LAK run on NbMoNi₄Al₂ (P4/mmm) finished: V/N = 13.4 Å^3/atom
DFT-PBE run on MgZnSe₂ (P3m1), -0.5% strain applied along the [1-100] axis finished: minimum optical phonon frequency ω_min at the Γ point (imaginary modes negative) = 52.53 cm^-1, average ε_∞ = 5.865, directionally averaged long-wavelength refractive index = 2.422
DFT-PBE run on gadolinium copper oxide (I4/mmm), -1% strain applied along the [001] axis finished: largest single-site spin moment (m_max) = 6.768 Bohr magnetons, ΔE vs. the undeformed cell = 0.997 meV/atom, stress along the uniaxial loading direction (positive for tension) = -2.160 GPa
DFT-PBEsol run on Mg₂ZnO₃ (P-3m1), (0001)-plane biaxial strain: +2%, cell clamped out of plane finished: electron band mass = 0.32 m₀
DFT (LDA) run on indium(II) telluride (P6₃/mmc) finished: B_0 = 36 GPa; vs measured: InTe (I4/mcm): bulk modulus = 28.7 GPa (high-pressure diffraction)
DFT-r2SCAN run on fcc gold finished: B_0 = 155 GPa; vs measured: bulk modulus = 173 GPa
SevenNet-l3i5 (machine-learned potential) run on Cr₅P₄I₄ (P3m1), under biaxial strain of +2% in the (0001) plane finished: ΔE vs. the undeformed cell = 5.048 meV/atom, mean in-plane stress (negative in compression) = 1.683 GPa
PET-OMat-S (machine-learned potential) run on Hf₂ZrWC₄ (C2/m) finished: Voigt–Reuss–Hill shear modulus = 180.9 GPa, E_Hill = 438.5 GPa, isotropic Poisson ratio (VRH) = 0.212, speed of sound (longitudinal, polycrystalline) = 6.484 km s⁻¹, transverse elastic wave velocity in the polycrystal = 3.920 km s⁻¹, Θ_D (elastic) = 563.7 K
DFT-PBE run on Cd₂SSe, freestanding sheet finished: IP = 4.90 eV
DFT-PBE run on Sn₃Ge₃Si₄ (Imm2), +0.75% strain applied along the [010] axis finished: calculated band-gap energy = 0.00 eV
PET-MAD-S 1.6 (machine-learned potential) run on hexagonal Ag2O (P-3m1), -1% uniaxial strain along [11-20] finished: V/N = 14.1 Å^3/atom; vs measured: unstrained Ag2O (Pn-3m): volume = 17.50 Å³/atom (diffraction)
PET-MAD-S 1.6 (machine-learned potential) run on YSc2InN4 (R3m) (remark: without LO-TO splitting) finished: maximum zone-center phonon frequency (no LO-TO splitting) = 638 cm^-1
DFT-PBE run on YInN2 (P3m1) finished: C33 = 119.1 GPa, C44 = 41.36 GPa, isotropic Poisson ratio (VRH) = 0.344, speed of sound (longitudinal, polycrystalline) = 5.350 km s⁻¹, transverse elastic wave velocity in the polycrystal = 2.606 km s⁻¹, Θ_D (elastic) = 338.0 K
SevenNet-0 (machine-learned potential) run on Ni₈SiGe₇ (Pm) finished: E_form = -0.33 eV per atom
r2SCAN+D3(BJ) run on WMo₃S₆Se₂ (Pmm2) finished: calculated minimum direct energy gap = 1.409 eV
DFT-r2SCAN run on stannite Cu2CdGeSe4 (I-42m), -1.5% biaxial strain in the (110) plane finished: (110) out-of-plane strain = 1.269 %
DFT-PBE run on VMoC (P3m1) finished: N(E) within ~0.2 eV of E_F = 0.492 states/eV per atom, average v_F = 4.552 10⁵ m/s
DFT-HSE06 run on Zr₂VWTe₈, freestanding sheet (remark: not the ground state; doubtful: this k-mesh is coarse for a metal) finished: work function Φ = 4.95 eV
MACE-MPA-0 (machine-learned potential) run on cubic lanthanum titanium trioxide (Pm-3m), P = 3 GPa finished: V/N = 12.2 Å^3/atom; vs measured: LaTiO3 (Pm-3m) at ambient pressure: volume = 12.05 Å³/atom (diffraction)
rVV10 run on TlFeO₃ (R-3c), ↑↓↑↓ spin stacking of (0001) planes finished: magnetization M = 0.00 μB/atom
SevenNet-l3i5 (machine-learned potential) run on Hf₂CN (Pmmm) finished: V/N = 12.1 Å^3/atom
vdW-DF-cx run on InSe, sheet, +1% biaxial strain in its plane finished: calculated minimum direct energy gap = 1.582 eV
DFT-HSE06 run on ScNbO4 (P-4m2), at 20 GPa finished: calculated minimum direct energy gap = 3.803 eV; vs measured: ScNbO4 (P2/c): optical gap = 4.8 eV (from a fit with excitons, not a Tauc plot, at room temperature, by diffuse reflectance, on a powder)
DFT-PBE run on V₂F (Fmmm) finished: V/N = 12.8 Å^3/atom